Simulation summary

Compound; Symmetry; System; Theory; Remark; Result; experiment
GeMg3O4; R-3m, rhombohedral; -; r²SCAN; -; "D_calc 4.266 g/cc; ⟨dNN⟩ 2.137 Å; lattice parameter a 3.031 Å; lattice parameter c 30.76 Å; average distance from the Ge site to its 6 nearest neighbors 2.352 Å"; -
Ta3Nb2Fe; Cmmm, orthorhombic; spin-restricted; r2SCAN+rVV10; -; DOS within ~0.4 eV of EF 0.884 states/eV per atom; -
Ba2PbTiO6; Fm-3m, cubic; -; PBEsol; without LO-TO splitting; highest optical phonon frequency at Γ 733 cm-1; -
Sc5PdSi4; P4/mmm, tetragonal; -; PET-OMat-S (machine-learned potential); doubtful: the cell's symmetry or starting geometry may have kept it from a lower structure; formation energy from the elements -0.56 eV atom⁻¹; -
GeS; P21/m, monoclinic; -; r2SCAN+rVV10; -; cell volume per atom 20.7 Å^3/atom; GeS (Pnma): volume 20.54 Å³/atom (diffraction)
AgZnNbO4; I-4, tetragonal; +1.5% (001) biaxial strain; SG4; -; conduction-band effective mass 0.61 mₑ; -
Mn2SnSe4; I-42m; -; LDA; -; net spin moment 0.00 μ_B/atom; -
Fe4Ni2GaPb; P-4m2, tetragonal; -; SevenNet-l3i5 (machine-learned potential); -; minimum optical phonon frequency ω_min at the Γ point (imaginary modes negative) 66.53 cm-1; -
BaMn2Ge2; I4/mmm, tetragonal; spin-restricted; r²SCAN; -; cell volume per atom 20.5 Å^3/atom; -
Mg2CdZnS4; Cm; at 6 GPa; PBEsol; -; cell volume per atom 20.4 Å^3/atom; -
Al6As5Sb; P3m1, trigonal; -; PBEsol; -; cell volume per atom 23.8 Å^3/atom; -
1T-NbSe2; -; -; r2SCAN+D3(BJ); -; theoretical bandgap 0.00 eV; NbSe2 (P63/mmc): band gap 0 eV (a metal, no gap)